VFeP (space group Pnma) / AM05 (remark: doubtful: it includes the strain energy of another functional's geometry) / ΔHf: -1.0 eV per atom
AlCuLaSi2 (space group I-4m2, no. 119), (1 0 0)-oriented surface, 6.1 Å thick layer / HSE (remark: doubtful: it includes the strain energy of another functional's geometry) / γ_surf: 1.1 J/m^2
Si (space group Ia-3), Ag substituting for Si, 1 in 64 / GGA-PBEsol (remark: doubtful) / substitution energy E_sub: 1.1 eV
Al2Au7Mg (space group Fmmm, no. 69), silver dopant on a gold site (Ag_Au) (11-fold site), 1 in every 21 substituted / OFR2 / electronic DOS in a window of about ±0.4 eV centered on the Fermi energy: 0.293 states/eV per atom
CoFe2MnPt2 (space group P4mm, no. 99), (1 1 0)-oriented surface, 5.6 Å thick layer / MACE-MPA-0 (machine-learned potential) / γ_surf: 2.1 J/m^2
Mo2Nb3W (space group Cmmm, no. 65), (1 0 0)-oriented surface, 9.0 Å thick layer / GGA-PBEsol (remark: doubtful: the cells may differ in a second way, such as a distortion that only some of them made, so their differences needn't come from the stated change) / workfunction: 4.5 eV
NaHgPbSb (space group F-43m), Se substituting for Sb, 1 in 8 / r²SCAN / a-axis lattice constant: 7.674 Å / mean dopant-site bond length (CN = 8): 3.203 Å / relative change in mean atomic volume: -0.848 %
Au5Cu (space group Amm2, no. 38), (0 1 0)-oriented surface, 7.1 Å thick layer / EAM (force field) / γ_surf: 1.2 J/m^2
Ag3Al4Sr2Zn (space group P-4m2, no. 115), lead dopant on an aluminum site (Pb_Al) (site 1 of 3), 6.25% Pb doping / GGA-PBEsol / electronic DOS in a window of about ±0.4 eV centered on the Fermi energy: 0.477 states/eV per atom
ZrTa2Ir9 (space group P4/mmm) / r²SCAN / a-axis lattice constant: 3.918 Å / lattice parameter c: 11.75 Å
benitoite-type BaO9Si4, rhodium dopant on a silicon site (Rh_Si) (4-fold site), 1 in every 8 substituted / r²SCAN+D3(BJ)-ATM / substitution energy E_sub: 8.7 eV
AgNiS2 (space group P63/mmc, no. 194) / GGA-PBEsol / volume per atom: 17 A^3/atom
Ca2NCl (space group P63/mmc), (11-20) surface, 3.6 Å film / HSE / E_vac − E_CBM: 1.5 eV
Li4Cl3Br (space group Pm-3m) / r²SCAN / theoretical maximum gap around the Fermi energy: 6.986 eV / theoretical ε(lowest unoccupied) − ε(highest occupied): 6.986 eV
AlO6Ta2 (space group P42/mnm, no. 136) / MACE-MPA-0 (machine-learned potential) (remark: without LO-TO splitting) / highest-frequency Γ mode without LO–TO splitting: 723 cm⁻¹
AlCu2GaO4 (space group Imm2, no. 44), lead dopant on a copper site (Pb_Cu) (site 2 of 3), 1 in every 8 substituted / r²SCAN+rVV10 / theoretical maximum gap around the Fermi energy: 0.542 eV / theoretical ε(lowest unoccupied) − ε(highest occupied): 0.000 eV [lab value: undoped CuAl0.5Ga0.5O2 (alloy, R-3m): band gap 2.84 eV (optical absorption)]